Simulation summary

Formula & Symmetry & System & Functional & Calculated bandgap [eV] & experimental value \\
\hline
Au2Th & P6/mmm, #191 & - & r2SCAN+rVV10 & 0.00 & - \\
ZnLi2GeSe4 & I-4, #82 & start: r²SCAN & GW (G0W0@r2SCAN) & 3.46 & ZnLi2GeSe4 (monoclinic, Pc): band gap = 2.5 eV (approximate value) \\
InLuTe2 & P63/mmc, #194 & - & HSE06 hybrid DFT & 0.00 & - \\
Ca4Ni2RuC5 & C2/m & - & r2SCAN meta-GGA & 0.00 & - \\
cotunnite titanium(IV) oxide & - & - & r2SCAN meta-GGA & 2.25 & TiO2 (anatase, I41/amd): band gap = 3.2 eV \\
V3Mo3Si2 & R32 & - & r2SCAN meta-GGA & 0.00 & - \\
potassium metaphosphate & R3m, #160 & - & DD-r2SCANH & 9.67 & - \\
CuBiRb2Cl6 & I4/m, #87 & - & HSEsol & 2.27 & - \\
BeIr2Ca2 & C2/c, #15 & - & r2SCAN meta-GGA & 0.00 & - \\
potassium tetrachlorochromate(II) & Cmce, #64 & - & r2SCAN+U & 1.29 & - \\
Sr2GeP4 & I-42d, #122 & - & DD-r2SCANH with spin-orbit coupling & 1.41 & - \\
Fe2Ca3O6 & I4/mmm, #139 & - & r2SCAN meta-GGA & 1.86 & - \\
Sn3La5 & P63/mcm, #193 & - & r2SCAN+rVV10 & 0.00 & - \\
CsRbCl2 & P4/mmm & - & HSE06 hybrid DFT & 6.63 & - \\
PdLi2C2 & P-3m1, #164 & - & HSE06 hybrid DFT & 0.44 & - \\
YLiS2 & Cm, #8 & - & HSE06 hybrid DFT & 0.96 & - \\
FeCoS2 & I-42d, #122 & - & r2SCAN meta-GGA & 0.43 & - \\
BiB2AsO6 & Pc, #7 & - & HSE06 hybrid DFT & 5.37 & - \\
AgCsCl2 & I4/mcm, #140 & - & HSE06 hybrid DFT & 3.56 & AgCsCl2 (Cmcm): optical gap = 4.38 eV (powder, indirect, microcrystals grown with NaCl additive (Na/Ag = 0.5), Tauc plot) \\
Co9Cl & P4/nmm, #129 & - & DFT (PBE) & 0.00 & - \\
AgNaCs2Br6 & I4/m, #87 & - & HSE06 hybrid DFT & 0.55 & - \\
MnSb2Se4 & C2/m, #12 & - & r2SCAN+rVV10 & 0.82 & band gap = 0.31 eV (powder, infrared diffuse reflectance) \\
NiCo2FeZr2Si4 & P-4m2, #115 & - & r2SCAN meta-GGA & 0.00 & - \\
CoSrBa2O4 & C2/c, #15 & - & r2SCAN+U & 2.58 & - \\
Sr2PCl & C2/m, #12 & - & HSE06 hybrid DFT & 2.09 & - \\
vacancy-ordered double perovskite cesium hexabromotellurate(IV) & - & - & HSE06 hybrid DFT & 2.51 & optical gap = 2.68 eV (powder, UV-visible absorption) \\
CoCsCl4 & P-1, #2 & - & HSE06 hybrid DFT & 3.07 & - \\
Sn3Pt3Rh2Mg8 & Pm-3m, #221 & - & r2SCAN meta-GGA & 0.00 & - \\
Pb2MgWO6 & Fm-3m & - & HSE06 hybrid DFT & 3.51 & - \\
caustic soda & Cmcm, #63 & - & r2SCAN meta-GGA & 4.35 & - \\
CsCl-type caesium hydride & - & - & HSE06 hybrid DFT & 3.58 & CsH (Fm-3m): band gap = 4.4 eV (at zero pressure) \\
LiMoN2 & R3m & - & r2SCAN meta-GGA & 0.00 & - \\